First-principles data

Task: estimate the r2SCAN+D3(BJ) result for FeTaSe3 (No. 11) (remark: not the ground state).
Answer: DOS near E_F (about ±0.4 eV) 0.374 states/eV per atom, spin polarization around the Fermi energy -59.72 %, maximum zone-centre vibrational frequency of the computational cell 312.3 cm⁻¹ and maximum site-projected spin moment 2.984 Bohr magnetons

Task: estimate the PBEsol result for MoP (No. 187) (+2.4% [1-100] uniaxial strain, lateral dimensions fixed) (remark: without LO-TO splitting).
Answer: maximum zone-center phonon frequency (no LO-TO splitting) 401 cm⁻¹
Experiment gives unstrained MoP (P-6m2) a highest zone-centre phonon of 409 cm⁻¹ (single crystal, Raman at room temperature).

Task: estimate the HSE06 result for AgSn2 (No. 12).
Answer: theoretical energy band gap 0.00 eV

Task: estimate the PBEsol result for Al3As2Sb (Pmn21) (remark: doubtful).
Answer: static dielectric constant ε_0 12.4

Q: What does PBEsol give for LaYCu4 (No. 216)?
A: The DOS near E_F (about ±0.2 eV) is 1.036 states/eV per atom, the Voigt–Reuss–Hill shear modulus is 25.99 GPa, the Young's modulus (Voigt–Reuss–Hill average) is 71.06 GPa, the elastic tensor component C11 is 132.2 GPa, the elastic tensor component C12 is 67.33 GPa and the elastic tensor component C44 is 22.41 GPa.

Task: estimate the HSE06 result for In2Al4P3Sb3 (No. 156).
Answer: electron effective mass 0.13 m_e

Task: estimate the rSCAN result for LaAu2AgZn2 (No. 164) (remark: doubtful: it includes the strain energy of another functional's geometry).
Answer: enthalpy of formation -0.51 eV per atom

Q: What does optB88-vdW give for TiCuZnCd (No. 47) (using the TiCuZnAl cell parameters)?
A: The theoretical energy band gap is 0.00 eV.

Task: estimate the r2SCAN result for Sc7InO12 (No. 6) (remark: without LO-TO splitting).
Answer: maximum zone-center phonon frequency (no LO-TO splitting) 676 cm⁻¹

Q: What does PBEsol give for YAlN2 (No. 156) (biaxial ε_∥ = -0.5%, (10-10) plane)?
A: The atomic volume is 14.0 Å³ per atom.

Q: What does r2SCAN+SOC give for Ti3Zn2Ga (P4/mmm)?
A: The atomic volume is 15.3 Å³ per atom.

Q: What does SevenNet-l3i5+D3(BJ) (machine-learned potential) give for Na2TlPO4 (No. 121) (remark: without LO-TO splitting)?
A: The maximum zone-center phonon frequency (no LO-TO splitting) is 941 cm⁻¹.

Q: What does HSE06 give for TaAl5 (No. 123)?
A: The theoretical energy band gap is 0.00 eV.

Task: estimate the PBEsol result for Li5AgCu4 (No. 65).
Answer: DOS near E_F (about ±0.2 eV) 0.319 states/eV per atom

Q: What does rVV10 give for Sn3S2Te4 (No. 156)?
A: The D_calc is 5.904 g/cc, the average nearest-neighbor distance ⟨d_NN⟩ is 2.949 Å, the lattice parameter a is 4.231 Å, the lattice constant c is 16.88 Å and the Sn-site bond distance averaged over the first neighbor shell is 2.942 Å.

Q: What does OFR2 give for FeP (No. 63)?
A: The DOS near E_F (about ±0.2 eV) is 0.645 states/eV per atom and the average band velocity magnitude at E_F is 3.423 10⁵ m/s.

Task: estimate the PBEsol result for ordered Ta0.5Nb0.5Si2 (No. 8).
Answer: lowest q = 0 optical phonon frequency ν_opt (minus sign if imaginary) 63.37 cm⁻¹

Task: estimate the PBEsol result for Cs4RbCuO2S (P4/mmm).
Answer: atomic volume 33.1 Å³ per atom

Q: What does r2SCAN give for FrBaF3 (R3c) (remark: without LO-TO splitting)?
A: The maximum zone-center phonon frequency (no LO-TO splitting) is 383 cm⁻¹.

Q: What does PBEsol give for La2Ga3Ge (No. 25)?
A: The atomic volume is 22.7 Å³ per atom.

Q: What does SevenNet-l3i5 (machine-learned potential) give for ordered LiBa0.5Sr0.5Sb (No. 115) (remark: doubtful: the cell is unstable against strain in DFT)?
A: The elastic tensor component C44 is 2.17 GPa, the polycrystalline Poisson's ratio ν (Hill average) is 0.420, the longitudinal acoustic velocity (polycrystalline average) is 3.071 km s⁻¹, the transverse elastic wave velocity in the polycrystal is 1.141 km s⁻¹ and the θ_D from elastic constants is 117.4 K.

Q: What does r2SCAN give for MoV2 (No. 227)?
A: The D_calc is 7.712 g/cc, the average nearest-neighbor distance ⟨d_NN⟩ is 2.612 Å, the lattice parameter a is 6.985 Å and the average distance from the Mo site to its 16 nearest neighbors is 2.928 Å.

Task: estimate the PBEsol result for CaC2-type BaO2 (-3% axial strain in the [100] direction).
Answer: elastic strain energy 4.835 meV atom⁻¹ and stress along the uniaxial loading direction (positive for tension) -3.035 GPa

Task: estimate the HSE06 result for ZnN6 (No. 5).
Answer: lowest q = 0 optical phonon frequency ν_opt (minus sign if imaginary) 50.49 cm⁻¹